DFT results

| compound | symmetry | system | theory | remark | result | observed |
|---|---|---|---|---|---|---|
| Ag2HgSnS2Te2 | Fmm2 | - | PET-MAD-S 1.6 (machine-learned potential) | - | shear modulus (Hill average) 12.30 GPa; Young's modulus (Hill average) 33.82 GPa; Poisson's ratio (Hill average) 0.375; longitudinal speed of sound in a polycrystal 3.180 km/s; transverse speed of sound in a polycrystal 1.421 km/s; elastic Debye temperature 155.1 K | - |
| AgZn2AlTe4 | No. 121 | - | r2SCAN+rVV10 | - | calculated smallest direct gap 1.619 eV | - |
| Zr2TiWSi4 | No. 6 | (001)-plane biaxial strain: +1.5% | r2SCAN | - | volume 16.2 Å³ per atom | - |
| C20H14S2 | No. 14 | 1 GPa | HSE06+D3 | - | lattice constant a 13.76 Å; lattice constant b 7.215 Å; lattice constant c 6.933 Å; density 1.555 g/cm³; mean distance to the nearest neighbour 1.201 Å; shortest distance from C to its first shell of neighbours 1.081 Å | - |
| Ba4Zn6AlTlSn8 | No. 121 | - | r2SCAN+SOC | doubtful: it includes the strain energy of another functional's geometry | formation energy -0.44 eV per atom | - |
| Ag2CdSnSTe3 | No. 8 | Cm ordering, 50% unlike pairs | r2SCAN | - | hole mass (harmonic mean over directions) 0.204 m_e; energy relative to the Cm order with 67% unlike pairs 0.557 meV/atom | - |
| Al2PAs | R3m | -2.4% biaxial strain in the (10-10) plane, other dimensions held | HSE06 | - | calculated band gap 1.84 eV | - |
| FeNi2Co2Pt4 | No. 8 | - | r2SCAN | - | density 15.03 g/cm³; mean distance to the nearest neighbour 2.587 Å; lattice constant a 8.238 Å; lattice constant b 3.791 Å; lattice constant c 7.915 Å; β of the conventional cell 106.7 ° | - |
| rock-salt cadmium(II) telluride | No. 225 | (110)-plane biaxial strain: -1.5% | HSE06 | - | calculated band gap 0.00 eV | unstrained CdTe (F-43m): band gap = 1.51 eV (single crystal, 300 K, optical absorption) |
| Ti2CoVSi2 | R3m | - | r2SCAN | - | bulk modulus 150 GPa | - |
| TaPd7 | No. 139 | - | GFN1-xTB (tight binding) | - | bulk modulus 166 GPa | - |
| Zr3VC3N | R3m | - | PBEsol | - | elastic constant C33 476.1 GPa; elastic constant C44 199.5 GPa; Poisson's ratio (Hill average) 0.214; longitudinal speed of sound in a polycrystal 8.605 km/s; transverse speed of sound in a polycrystal 5.193 km/s; elastic Debye temperature 757.7 K | - |
| CdAc2O4 | No. 139 | - | N12 | - | hole mass (harmonic mean over directions) 0.626 m_e | - |
| FeCo6Ga3 | P21/m | +3% uniaxial strain along [100] | HSE06 | - | density of states within about 0.4 eV of the Fermi level 0.278 states/eV per atom; spin polarisation near the Fermi level -15.29 %; largest spin moment on one atom 3.267 μB | - |
| Al7NP6 | No. 119 | - | PBEsol | - | hole mass (harmonic mean over directions) 0.371 m_e | - |
| Li3AsSSe3 | No. 8 | - | HSE06 | - | calculated band gap 2.48 eV | - |
| Mg3Se2Te | No. 156 | - | OFR2 | - | mean electron effective mass 0.21 electron masses | - |
| V9Cu | No. 65 | - | PET-OMat-S (machine-learned potential) | - | formation energy 0.01 eV per atom | - |
| V2Cr3Fe | No. 166 | - | MACE-MPA-0 (machine-learned potential) | - | volume 12.2 Å³ per atom | - |
| CsCl-type lead monotelluride | - | 1.5 GPa | LDA | - | density of states within about 0.2 eV of the Fermi level 0.640 states/eV per atom; mean Fermi velocity 7.327 10⁵ m/s | - |
| WAlO4 | No. 44 | - | PET-MAD-S 1.6 (machine-learned potential) | - | energy relative to the Cmmm order 59.55 meV/atom | - |
| Co2PtPd | No. 47 | - | PBEsol | - | lowest optical phonon at the zone centre (negative if imaginary) 96.01 cm⁻¹ | - |
| Rb4KNaLi2Te4 | I-42m | - | PET-OMat-S (machine-learned potential) | without LO-TO splitting | highest zone-center phonon frequency 222 cm⁻¹ | - |
| LuSnO | No. 129 | - | r2SCAN | - | volume 19.2 Å³ per atom | - |
| LuZrSi2 | No. 38 | - | HSE06 | - | elastic Debye temperature 426.0 K | - |
| PtNi2Ga | No. 119 | - | PBEsol | - | density of states within about 0.2 eV of the Fermi level 1.261 states/eV per atom; mean Fermi velocity 2.155 10⁵ m/s | - |
| Cs2AgBiCl6 (caesium silver bismuth chloride) | No. 139 | - | PBEsol | - | volume 30.3 Å³ per atom | Cs2AgBiCl6 (Fm-3m): volume = 31.43 Å³/atom (293 K, diffraction) |
| SnPtSe4 | C2/m | - | r2SCAN+rVV10 | - | shear modulus (Hill average) 25.97 GPa; Young's modulus (Hill average) 64.78 GPa; Poisson's ratio (Hill average) 0.247 | - |
| W5Ge3 | No. 140 | - | PBEsol | - | volume 15.0 Å³ per atom | - |
| CaLiBi | No. 129 | - | PBEsol | - | bulk modulus 35 GPa | - |
| SnGeSi4N8 | No. 6 | ε_[100] = +0.5%, uniaxial | GFN1-xTB (tight binding) | - | hole mass (harmonic mean over directions) 2.400 m_e; energy relative to the unstrained cell 0.172 meV/atom; uniaxial stress, positive in tension 0.916 GPa | - |
| Ta4OsFe3 | No. 123 | - | r2SCAN | - | formation energy -0.17 eV per atom | - |